DFT results

Task: estimate the r2SCAN meta-GGA result for B2 MgAg in Pm-3m (at 10 GPa).
Answer: average DOS within approximately ±0.2 eV of the Fermi level 0.256 states/eV per atom, average vF 13.61 10⁵ m/s, direction-averaged Drude plasma frequency 8.943 eV and mean ρ0 × λ over crystal directions 8.779 10⁻¹⁶ Ω m²

Task: estimate the Tersoff (force field) result for zinc-blende SiGe ((001) plane strained biaxially by -0.5%).
Answer: atomic volume 21 A^3/atom

Task: estimate the PET-OMat-S (machine-learned potential) result for CdAg2S2 in P-3m1 (remark: without LO-TO splitting).
Answer: highest-frequency Γ mode without LO–TO splitting 230 cm^-1

Q: What does PET-OMAD-S (machine-learned potential) give for BaSr3N2Br2 in Pm?
A: The Hill shear modulus is 25.66 GPa, the Young's modulus (Voigt–Reuss–Hill average) is 64.48 GPa, the highest Γ-point phonon frequency of the simulation cell is 380.7 cm^-1, the ΔE_mix vs. R-3m Sr2NBr and R-3m Ba2NBr is 11.36 meV/atom, the ν_VRH is 0.257 and the longitudinal wave speed cL in a polycrystal is 4.002 km/s.

Task: estimate the r2SCAN meta-GGA result for CuY in Pm-3m.
Answer: atomic volume 21 A^3/atom

Q: What does DFT (PBEsol) give for TiSi2C3 in I-4m2 ((001) plane strained biaxially by +1%) (remark: doubtful)?
A: The effective mass of electrons is 0.30 m_e.

Task: estimate the DFT (PBE) result for wurtzite AlN in P63mc.
Answer: atomic volume 11 A^3/atom
Experimentally, AlN (P63mc) has a volume of 10.43 Å³/atom (diffraction).

Task: estimate the PW91 result for MgZnSe2 in R-3m (remark: doubtful).
Answer: orientationally averaged electronic relative permittivity εr,∞ 9.065 and zero-frequency electronic refractive index (directional average) 3.011

Task: estimate the DFT (PBEsol) result for MgTiSe3 in R-3.
Answer: crystal density 4.739 g/cm³, mean nearest-neighbour distance 2.559 Å, lattice constant a 6.478 Å, unit-cell parameter c 17.88 Å and average of the 4 shortest interatomic distances from the Se site 2.616 Å

Task: estimate the DFT (PBEsol) result for wurtzite GaN in P63mc (-1.5% biaxial strain in the (0001) plane) (remark: doubtful).
Answer: strain component in the direction normal to (0001) 0.767 %

Q: What does r2SCAN meta-GGA give for B2 RhAl in Pm-3m (pressurized to 1.5 GPa)?
A: The atomic volume is 13 A^3/atom.

Task: estimate the PET-OMAD-S (machine-learned potential) result for galena (PbS) in Fm-3m.
Answer: atomic volume 26 A^3/atom
Experimentally, it has a volume of 26.06 Å³/atom (250 K, diffraction).

Task: estimate the DFT-LDA result for Ga4P3As in R3m.
Answer: atomic volume 20 A^3/atom

Q: What does DFT (PBE) give for α-Ta?
A: The bulk modulus K is 197 GPa.
Experimentally, it has a bulk modulus of 196.3 GPa (bcc, polycrystal, 298 K).

Task: estimate the DFT (PBEsol) result for NbWCo6 in P-6m2.
Answer: average DOS within approximately ±0.2 eV of the Fermi level 0.952 states/eV per atom, Hill shear modulus 146.3 GPa, Young's modulus (Voigt–Reuss–Hill average) 375.6 GPa, C11 491.8 GPa, C12 200.1 GPa and C13 167.8 GPa

Task: estimate the DFT-LDA result for Mg2ZnTe3 in I-4m2.
Answer: calculated energy band gap 1.8 eV